Compound  Symmetry  System  Functional  Remark  Top optical phonon [cm⁻¹]  expt.
HfO6SnZn2  R3  -  MACE-MPA-0 (machine-learned potential)  without LO-TO splitting  703  -
Ga3In3P4Sb2  Cm  -  PET-MAD-S 1.6+D3(BJ) (machine-learned potential)  without LO-TO splitting  353  -
wurtzite GaP  P63mc  -  PBE  without LO-TO splitting  355  GaP (zinc blende, F-43m): highest zone-centre phonon = 367 cm⁻¹ (Raman spectroscopy)
WC-type NNb  -  biaxial ε∥ = -2.4%, (0001) plane  PBE  without LO-TO splitting  545  -
GaPb3  Fm-3m  -  PET-OMat-S (machine-learned potential)  without LO-TO splitting  65  -
PaOBr3  C2/m  +3.6% shear strain between [100] and [010]  rVV10  without LO-TO splitting  554  -
NbMo  Imma  -  PET-MAD-S 1.6 (machine-learned potential)  without LO-TO splitting  211  -
Al2InSb3  I-4m2  constrained to the GaAl2Sb3 lattice  SevenNet-l3i5 (machine-learned potential)  without LO-TO splitting  324  -